First-principles data

Compound & Symmetry & System & Theory & Remark & Result & experiment \\
\hline
Rh2NiZn4 & I4/mmm, #139 & - & SevenNet-0 (machine-learned potential) & - & average volume per atom 14.9 Å^3/atom & - \\
TiSTe & P-6m2, #187 & keeping the MoSTe lattice & r2SCAN+D3(BJ) & - & mean NN distance 2.596 Å; avg. NN distance at the Ti site (6 neighbors) 2.596 Å & - \\
YTi2N3 & P-3m1, #164 & - & hybrid DFT (HSE06) & - & N(E) within ~0.2 eV of EF 0.277 states/eV per atom; Voigt–Reuss–Hill shear modulus 160.5 GPa; modulus of elasticity (Hill average) 397.0 GPa; elastic modulus C11 432.9 GPa; elastic modulus C12 116.6 GPa; elastic modulus C13 175.7 GPa & - \\
ZnCdBr4 & P222_1, #17 & - & DFT (r2SCAN) & without LO-TO splitting & highest Γ-point phonon frequency 220 cm^-1 & - \\
Sr3SSe2 & P-3m1, #164 & - & M06-HF & - & calculated minimum direct band gap 8.183 eV & - \\
TaNbCN & R3m, #160 & - & DFT (r2SCAN) & - & phonon-induced electrical resistivity parallel to the basal plane at room temperature 23.12 μΩ·cm; ρc (phonon-limited, 300 K) 66.48 μΩ·cm; electron-phonon coupling constant λ 0.944; electron MFP at room temperature 3.166 nm & - \\
NaTaO3 & R-3, #148 & - & DFT (r2SCAN) & doubtful & lattice thermal conductivity κL along c at room temperature 2.754 W m⁻¹ K⁻¹ & - \\
Ti4MoCo3 & P4/mmm, #123 & - & r2SCAN+rVV10 & - & N(E) within ~0.2 eV of EF 0.899 states/eV per atom & - \\
Ba2GeI6 & R-3m, #166 & - & HSE06+D3(BJ) & - & K0 14 GPa & - \\
Mg2BiSbO6 & R-3 & - & r2SCAN+rVV10 & - & hole effective mass mh* harmonically averaged over directions 2.204 mₑ & - \\
Ba2AlBiO6 & Fm-3m & - & WC & - & average volume per atom 13.6 Å^3/atom & - \\
Ba2LaTaO6 & C2/m & at 10 GPa & hybrid DFT (HSE06) & - & lowest optical-branch frequency at the BZ center (negative for an imaginary mode) 75.65 cm^-1 & - \\
InGaSbAs & P4/nmm, #129 & - & DFT-PBEsol & doubtful & N(E) within ~0.2 eV of EF 0.356 states/eV per atom & - \\
CaScLi2Ga2 & P-3m1, #164 & (0001) in-plane biaxial strain of +4.5%, no out-of-plane cell relaxation & DFT (r2SCAN) & without LO-TO splitting & highest Γ-point phonon frequency 348 cm^-1 & - \\
TiCrN & P4/nmm, #129 & - & DFT (r2SCAN) & - & N(E) within ~0.2 eV of EF 0.550 states/eV per atom & - \\
WRuNi2 & I-4m2, #119 & - & DFT-PBEsol & without LO-TO splitting & highest Γ-point phonon frequency 244 cm^-1 & - \\
Ta2NbAsP2 & Amm2 & -2% uniaxial strain along [001] & hybrid DFT (HSE06) & - & average volume per atom 16.0 Å^3/atom & - \\
Li3Ga & Fm-3m, #225 & at p = 3 GPa & AM05 & - & average volume per atom 14.6 Å^3/atom & - \\
CdAsSe3 & R-3 & on the lattice of CdPSe3 & DFT (LDA) & - & calculated E_gap 0.82 eV & - \\
TiNb3 & Fm-3m, #225 & - & DFT (LDA) & - & average volume per atom 16.7 Å^3/atom & - \\
C4Nb7Mo & P3m1 & - & PET-MAD-S 1.6 (machine-learned potential) & - & K0 210 GPa & - \\
YCr2Ga2C & P4/mmm, #123 & - & hybrid DFT (HSE06) & - & S-wave velocity of the polycrystalline material 3.904 km s⁻¹; Debye temperature derived from elastic moduli 518.9 K & - \\
RbNa2Bi & Fm-3m, #225 & - & SevenNet-0 (machine-learned potential) & - & enthalpy of formation -0.34 eV per atom & - \\
GeTe & R-3m, #166 & - & rVV10 & - & average volume per atom 30.1 Å^3/atom & GeTe (Fm-3m): volume = 27.16 Å³/atom (diffraction) \\
RbS3Br & R3m, #160 & - & DFT (r2SCAN) & - & mass density 2.581 g/cm^3; mean NN distance 2.547 Å; unit-cell parameter a 7.521 Å; c-axis length 10.30 Å; S-site bond distance averaged over the first neighbor shell 2.097 Å & - \\
ScWN3 & P2_1/m, #11 & - & DFT-PBEsol & - & hole effective mass mh* harmonically averaged over directions 0.603 mₑ; Voigt–Reuss–Hill shear modulus 54.55 GPa; modulus of elasticity (Hill average) 138.1 GPa; Poisson's ratio νH in the Hill approximation 0.266; longitudinal sound velocity vl (polycrystalline) 5.055 km s⁻¹ & - \\
Ba2In2O5 & Ima2 & +1% biaxial strain in the (001) plane & MS-B86bl & - & average volume per atom 17.7 Å^3/atom & unstrained Ba2In2O5 (Ima2): volume = 16.97 Å³/atom (diffraction) \\
TaRuGe & P-6m2, #187 & - & SCAN & - & average volume per atom 15.0 Å^3/atom & - \\
HfTaIn4 & P4/mmm, #123 & +2% equibiaxial strain in (001) & hybrid DFT (HSE06) & - & average volume per atom 23.0 Å^3/atom & - \\
Cr2Ga & I4/mmm, #139 & - & DFT-PBEsol & - & enthalpy of formation -0.06 eV per atom & - \\
α-V2O5 & Pmmn, #59 & -0.5% equibiaxial strain in (001) & HSE06+BSE & - & ground-state direct-exciton binding energy 1.220 eV; E_opt (first bright exciton) 2.983 eV & - \\
PbBr3 & C2/m, #12 & strained +2.25% in shear between [100] and [010] & rVV10 & - & lowest optical-branch frequency at the BZ center (negative for an imaginary mode) 25.78 cm^-1 & - \\